Simulation summary

Zr8Rh (space group I4/mmm) was studied in PBEsol+DMFT, where its highest long-lived on-site d-electron moment in the paramagnetic (PM) phase equals 0.037 Bohr magnetons, its max. instantaneous d moment equals 1.235 Bohr magnetons and its quasiparticle mass enhancement factor m*/m_b equals 1.005.
When unstrained YTaO4 (C2/c) is measured, the band gap is 5.0 eV (transmittance). orthorhombic yttrium orthotantalate (YTaO4) (space group #36) (+1.5% uniaxial strain along [001]) was studied in DFT-HSE06, where its calculated E_g (direct) equals 5.284 eV.
Within DFT-HSE06, tetragonal Al4Nb2Zr (space group #139) (remark: doubtful: it includes the strain energy of another functional's geometry) is found to have a formation energy per atom of -0.5 eV atom⁻¹.
tetragonal Au4MgP2 (space group #136) was studied in DFT-r2SCAN, where its D(E) averaged from about 0.4 eV below to about 0.4 eV above E_F equals 0.150 states/eV per atom.
Within DFT-PBEsol, orthorhombic GaCo3 (space group #63) (no spin) is found to have an average volume per atom of 11 Å3/atom.
BaVO2H (space group P4/mmm) was studied in DFT-HSE06, where its density ρ equals 5.924 g/cc, its mean distance to the closest neighbouring atom equals 2.135 Å, its unit-cell parameter a equals 3.988 Å, its c lattice constant equals 3.900 Å and its average Ba-site bond length (12 nearest neighbors) equals 2.799 Å.
orthorhombic Fe2ReSi3 (space group #65) was studied in DFT-PBEsol, where its D(E) averaged from about 0.2 eV below to about 0.2 eV above E_F equals 0.667 states/eV per atom, its spin polarisation near the Fermi level equals -35.93 %, its isotropic shear modulus μ (Hill approximation) equals 98.63 GPa, its Hill-averaged Young's modulus equals 252.3 GPa, its largest single-site spin moment (m_max) equals 1.539 Bohr magnetons and its magnetocrystalline anisotropy energy (positive for an easy axis) equals -0.233 meV per atom.
Within DFT-HSE06, monoclinic SnCdAg2STe3 (space group #9) is found to have an energy relative to the Cm ordering with 67% unlike pairs of 1.176 meV per atom.
orthorhombic lead hafnium oxide (PbHfO3) (space group #38) (on the lattice of PbTiO3) was studied in DFT-r2SCAN, where its reciprocal of the direction-averaged inverse hole effective mass equals 0.461 mₑ.
tetragonal TaZrSr2O6 (space group #87) was studied in TM (remark: doubtful: it includes the strain energy of another functional's geometry), where its formation energy per atom equals -3.2 eV atom⁻¹.
Within MACE-MPA-0 (machine-learned potential), Ag4Hg2SiGeSe4Te4 (space group C2) is found to have an average volume per atom of 30 Å3/atom.
Within DFT-PBEsol, monoclinic GaYZnSe2Te2 (space group #5) is found to have a reciprocal of the direction-averaged inverse hole effective mass of 0.499 mₑ, an isotropic shear modulus μ (Hill approximation) of 19.51 GPa, a Hill-averaged Young's modulus of 49.37 GPa, a Poisson's ratio (Voigt–Reuss–Hill average) of 0.265 and a polycrystalline longitudinal sound velocity of 3.373 km/s.